Simulation summary

formula & space group & system & functional & remark & result & lab value \\
\hline
intermetallic Ti$_4$Nb$_7$Mo & I4/mmm & - & HSE06 & without LO-TO splitting & highest-frequency Γ mode without LO–TO splitting 219 1/cm & - \\
Cu$_2$Sn$_2$AsBiSb$_2$ & C2 & - & PBEsol & - & Θ$_D$ (elastic) 175.1 K & - \\
intermetallic MgScIrPt & F$\bar{4}$3m & - & HSE12s & - & calculated E$_{gap}$ 0.0 eV & - \\
Ag$_3$O$_2$ (silver oxide) & R$\bar{3}$m & - & PBEsol & - & electronic density of states near the Fermi level (within about 0.4 eV) 0.535 states/eV per atom; Γ-point frequency of the computational cell's topmost phonon branch 561.3 1/cm & - \\
ordered AlP$_{0.25}$As$_{0.75}$ & Pmm2 & - & PBEsol & doubtful & hole eff. mass (directional harmonic avg.) 0.279 m_e & - \\
Ga$_2$AlBP$_4$ & P3m1 & +1.5% (10$\bar{1}$0) biaxial strain & HSE06 & - & calculated smallest direct gap 1.322 eV; total energy per atom referenced to zero strain 5.673 meV atom⁻¹; avg. in-plane stress (+ = tension) 3.262 GPa & - \\
TiIrGe (titanium iridium germanide) & P$\bar{6}$m2 & uniaxially strained by +0.75% along [0001] & r2SCAN+SOC & - & average volume per atom 15 Å³ per atom & - \\
ordered Cd$_{0.75}$Hg$_{0.25}$Se$_{0.75}$Te$_{0.25}$ & Cm & - & r2SCAN & - & average volume per atom 31 Å³ per atom & - \\
NaCaAs & F-43m & - & PBEsol & - & wavenumber of the lowest-lying optical phonon at the Brillouin zone centre (negative if imaginary) 176.3 1/cm; average κ$_L$ at 300 K 6.631 W m-1 K-1; average κ$_L$ at 300 K (isotopically pure) 6.672 W m-1 K-1 & - \\
intermetallic Ru$_2$RhAl$_3$ & P4/mmm & - & HSE06 & - & electronic density of states near the Fermi level (within about 0.2 eV) 0.357 states/eV per atom & - \\
ordered HgSe$_{0.6}$Te$_{0.4}$ & R3m & - & r2SCAN & - & average volume per atom 32 Å³ per atom & - \\
NS$_2$O & P$\bar{1}$ & - & HSE06+D3(BJ) & - & calculated smallest direct gap 3.457 eV & - \\
SrBiBO4 & C2/m & - & M05-2X & - & calculated smallest direct gap 7.586 eV & - \\
ordered Mg$_{0.75}$Zn$_{0.25}$O & Pm & - & r2SCAN & - & unit-cell edge length a 5.103 Å; lattice parameter b 3.270 Å; unit-cell parameter c 5.650 Å; mass density 3.563 g cm⁻³; average nearest-neighbor distance ⟨d$_{NN}$⟩ 1.966 Å; cell angle beta (conventional cell) 90.00 degrees & - \\
K2CdSnS4 & I-4 & - & LDA & - & average volume per atom 27 Å³ per atom & - \\
CdSnO3 & P21/m & - & AM05 & - & formation enthalpy -1.3 eV/atom & - \\
AuSb & Cmcm & - & PBEsol & - & K$_0$ 56 GPa & - \\
MgCd$_2$Zn$_3$S$_6$ (magnesium cadmium zinc sulfide) & P3m1 & - & mBJ & - & hole eff. mass (directional harmonic avg.) 0.810 m_e & - \\
Ba$_3$OTe$_2$ & P$\bar{3}$m1 & - & HSE06 & - & average volume per atom 35 Å³ per atom & - \\
Rb$_2$Ba$_2$BiSb (rubidium barium bismuth antimonide) & P$\bar{4}$m2 & with the lattice vectors of K$_2$Ba$_2$BiSb & r2SCAN & - & wavenumber of the lowest-lying optical phonon at the Brillouin zone centre (negative if imaginary) 25.56 1/cm & - \\
NbSe$_2$Cl$_2$ & C2/m & - & HSE06+D3 & - & average volume per atom 24 Å³ per atom & NbSe2Cl2 (P-1): volume 23.68 Å³/atom (diffraction) \\
Li$_2$CaThTe$_4$ (lithium calcium thorium telluride) & P2/m & - & r2SCAN+SOC & - & formation enthalpy -1.5 eV/atom & - \\
Mn3CuN & P-4m2 & on the lattice of Mn3GaN & MS1 & - & magnetic moment per atom 0.0 Bohr magnetons per atom & - \\
TaTi$_2$SiC$_4$ & P3m1 & - & PBEsol & - & K$_0$ 188 GPa & - \\